DFT results

crystal, symmetry, functional, result, measured
CsI(IO3), P-1, r²SCAN+rVV10, crystal density 4.62 g cm⁻³; decomposition energy (negative if stable) 59 meV per atom; cohesive energy per atom 2.89 eV per atom, -
Rb3BrF2, P-3m1, "r²SCAN, with polar phonons by Feynman's polaron", phonon-renormalised electron mass (Fröhlich polaron) 1.252 mₑ, -
Nb2Se, P4/nmm, r²SCAN+rVV10, formation energy from the elements -0.63 eV per atom, -
LiPb3, Pm-3m, linear response in r²SCAN, λep (r2SCAN) 1.33, -
Cs2Tc3Ge3, P-6m2, r²SCAN+rVV10, crystal density 5.83 g cm⁻³; decomposition energy (negative if stable) 133 meV per atom; cohesive energy per atom 4.30 eV per atom; total density of states (TDOS) at EF 0.83 per eV per atom, -
TlLaSe3, P21/m, r²SCAN+rVV10, formation energy from the elements -1.32 eV per atom, -
CsCl-type rhodium aluminide, -, r2SCAN, formation energy from the elements -1.16 eV per atom, "formation enthalpy -212.7 kJ/mol (powder, direct synthesis calorimetry)"
LuPdAs, P63mc, r2SCAN, magnetic moment 0.00 μB per atom, -
CaGa4, I4/mmm, r2SCAN, lightness L* 82; smallest principal plasma frequency ħω_p 2.93 eV; quasi-static Q_LSPR (−ε1/ε2) at 633 nm 0.00, -
ZrNbSi, I4/mmm, "PBEsol, quasi-harmonic to first order", "orientationally averaged linear TEC α at room temperature (GGA-PBEsol) 6.2 ×10⁻⁶ K⁻¹; average linear thermal expansion coefficient from 300 to 1000 K calculated with PBEsol 6.9 ×10⁻⁶ K⁻¹; Grüneisen γ (PBEsol, 300 K) 1.40; isochoric thermal pressure coefficient at room temperature calculated with the PBEsol functional 2.97 MPa/K", -
ThSi2-type barium digermanide, I41/amd, "r²SCAN+rVV10, from the optical spectrum", free-carrier plasma energy 2.81 eV, -
K2RhInH6, Fm-3m, "a calculation of effective masses (r²SCAN on HSE06's structure, without spin-orbit coupling)", avg. mh* 0.12 mₑ; DOS effective mass of electrons mde 4.44 mₑ; effective electron mass mn* in the direction of lowest mass 0.28 mₑ; maximum directional electron effective mass 0.28 mₑ; splitting between the lowest and next conduction bands at the conduction band minimum 0.96 eV; DOS effective mass md* for holes 0.38 mₑ, -
CsLaW2O8 (cesium lanthanum double tungstate), P-3m1, r2SCAN, cell volume per atom 23.0 Å³/atom, -
AlRh(BO3)2, R-3, GW (G₀W₀@r²SCAN), calculated E_gap 4.53 eV, -
BiCuHgS3, R3m, r²SCAN with spin-orbit coupling, Eg (r2SCAN+SOC) 0.15 eV, -
Li2ZnAl, F-43m, r2SCAN, crystal density 3.00 g cm⁻³; decomposition energy (negative if stable) -9 meV per atom; cohesive energy per atom 2.29 eV per atom; total density of states (TDOS) at EF 0.23 per eV per atom, -